Computed values

When zinc-blende GaSb in F-43m is calculated with DFT-HSE06, the computed band gap is 0.67 eV. Experiment gives it a band gap of 0.8 eV (80 K, optical absorption edge).